DFT results

formula, space group, system, experiment, theory, remark, calculated band gap [eV]
Si2 Sn1, #156, -, -, DFT (LDA), doubtful: the gap is so narrow that the bands may be crossed or inverted, 0.10
Ni1 Pt1 Sn2 Zr2, #160, -, -, GW (G0W0 from PBEsol), -, 0.94
Ge1 O8 Si2 Sn1, #1, "biaxial ε∥ = -0.5%, (001) plane", -, HSE06@PBE, -, 4.89
CuPt-ordered GaP0.5As0.5, -, -, "GaP0.5As0.5 (alloy, F-43m): band gap 2.0 eV (300 K)", HSEsol, -, 1.51
O2 Rh1 S2 Sr2, #44, "(001)-plane biaxial strain: +3%, cell clamped out of plane", -, DFT (PBE), -, 0.00
Al1 In2 P3, #9, -, -, r²SCAN+rVV10, -, 1.91
GaAlCO, P63mc, -, -, GW (G0W0 from PBE), -, 1.73
Nb1 S4 W1, #187, "biaxial ε∥ = +0.5%, (0001) plane", -, LAK, -, 0.00
Cd1 F2 H2 Zn1, #65, -, -, vdW-DF-C09, -, 1.03
Ir1 Si1 Ti1, #62, uniaxial strain ∥ [010]: +1.2%, -, DFT (PBE), -, 0.00
Ge2 N8 Si3 Sn1, #5, "biaxial ε∥ = -2.4%, (001) plane", -, DFT (PBE), -, 2.04
Hf1 Ta1 W4, #216, using the HfZrW4 cell parameters, -, DFT (PBE), -, 0.00
C5 Ge3 Hf4 Pb4, #156, -, -, vdW-DF-C09, -, 0.00
ordered GeSe0.5Te0.5, -, "freestanding sheet, under an in-plane biaxial strain of +2%", -, HSE06@PBE, -, 1.11
ordered Sn0.125Ge0.125Si0.75, #6, +1.5% axial strain along [010] at fixed cross-section, -, BLYP, -, 0.48
La1 Rh1 Si3, #107, -, "band gap 0 eV (a metal, no gap)", RPBE, -, 0.00
N3 Ti2 Zr1, #164, at a pressure of 2.5 GPa, -, DFT (PBEsol), -, 0.00
β-HGaO2, -, -, "HGaO2 (α, orthorhombic, Pnma): optical gap 5.27 eV (direct allowed, sol-gel film on quartz annealed at 300 C, UV-VIS absorption)", HSE06@PBE, -, 5.09
ordered Ga0.125Al0.875As, #115, "biaxial ε∥ = +1%, (001) plane", -, hybrid DFT (HSE06), -, 1.99
Pt1 S4 Zr1, #10, uniaxial strain ∥ [001]: +1%, -, DFT (LDA), -, 0.48
half-Heusler HfNiSi, -, "biaxial ε∥ = +1.5%, (001) plane", -, DFT (PBEsol), -, 0.57
Ba1 O6 Pb1 Zr2, #121, -, -, DFT (PBE), -, 3.31
O6 Th1 Zr2, #162, -, -, DFT (r2SCAN), -, 4.68
LaNbO4, P-4m2, -, "LaNbO4 (C2/c): optical gap 4.35 eV (from a fit that allows for excitons, at an unstated temperature, by diffuse reflectance, on a powder)", DFT (PBEsol), -, 1.34
Li6O2ClBr, P4/mmm, -, -, HSE06@PBE, -, 6.17
sinoite (disilicon dinitride oxide), -, -, -, SCAN, -, 5.38
Cd2 Cl6 Zn1, #12, "biaxial ε∥ = +1.6%, (010) plane", -, HSE06@PBE, -, 4.88
WMoSe4, -, sheet, -, HSE06@PBE, -, 2.05
H12CuSnN2O6, P-1, -1.5% biaxial strain in the (100) plane, -, PBEsol+D3(BJ), -, 0.68
Cd1 Hf1, #129, -, -, DFT (PBE), -, 0.00
O8 Si1 Sn1 Zn4, #82, "(110)-plane biaxial strain: -1.5%, cell clamped out of plane", -, DFT (PBE), -, 1.93
ordered Mg0.5Hg0.5Se, #160, using the MgHgS2 cell parameters, -, PBE0@PBE, -, 2.09